vacancy-ordered double perovskite Rb2SnBr6 (Fm-3m) (+1.5% biaxial strain in the (110) plane) was studied in PBE0@PBE, where its computed minimum vertical band gap equals 2.998 eV.
YScInN3 (P3m1, trigonal) (uniaxially strained by -2% along [0001]) was studied in DFT (PBEsol), where its εs equals 42.8.
Within PBE+U, TbV7O12 (C2/m, monoclinic) is found to have an atomic volume of 10.9 Å³ per atom.
In7AlP7As (Pm) was studied in r2SCAN meta-GGA, where its atomic volume equals 25.3 Å³ per atom.
Mg2TlAlCl8 (Cmmm, orthorhombic) (at 1 GPa) was studied in DFT (PBEsol) (remark: doubtful), where its orientationally averaged effective hole mass (harmonic average) equals 0.591 m0.
A free-standing 2D crystal of ZrTiSe4 (both in-plane lattice constants changed by +0.8%) was studied in DFT (PBE), where its density of states at the Fermi level equals 0.094 states/eV per atom, its strain-induced change in total energy equals 1.081 meV atom⁻¹ and its average in-plane stress σ2D (+ tensile, − compressive) equals 0.553 N/m.
Zr3HfTi4Si8 (Pmm2, orthorhombic) was studied in r2SCAN meta-GGA, where its near-Fermi-level density of states (DOS, window half-width ≈ 0.4 eV) equals 0.506 states/eV per atom.
Sr2PbNbO6 (P4/mmm, tetragonal) was studied in r2SCAN meta-GGA, where its atomic volume equals 14.7 Å³ per atom.
In experiments on SrRuO3 (Pnma), the ordered moment is 1.4 μB (for Ru, neutron powder diffraction). SrRuO3 (I4/mcm) was studied in WC, where its near-Fermi-level density of states (DOS, window half-width ≈ 0.2 eV) equals 0.486 states/eV per atom, its spin polarization near EF equals -23.54 % and its maximum site-projected spin moment equals 1.152 μ_B.
LiRhSc2 (Fm-3m, cubic) was studied in DFT (PBEsol) (remark: without LO-TO splitting), where its highest optical phonon frequency at Γ equals 400 cm^-1.
Experimentally, BaCuBi (P63/mmc) at ambient pressure has a = 4.726, c = 9.438 Å (diffraction). BaCuBi (P6_3/mmc, hexagonal) (at 1 GPa) was studied in r2SCAN meta-GGA, where its unit cell dimension a equals 4.693 angstrom, its c-axis length equals 9.497 angstrom, its theoretical density equals 7.516 g/cm³ and its average nearest-neighbor distance ⟨dNN⟩ equals 3.007 angstrom.
Within SevenNet-l3i5 (machine-learned potential), SrPbNb2O6 (P4/mmm, tetragonal) is found to have a VRH shear modulus G of 63.86 GPa, an E_Hill of 169.3 GPa, an elastic stiffness c11 of 319.2 GPa, an elastic stiffness c12 of 87.36 GPa, an elastic stiffness c13 of 84.16 GPa and an elastic stiffness c33 of 304.1 GPa.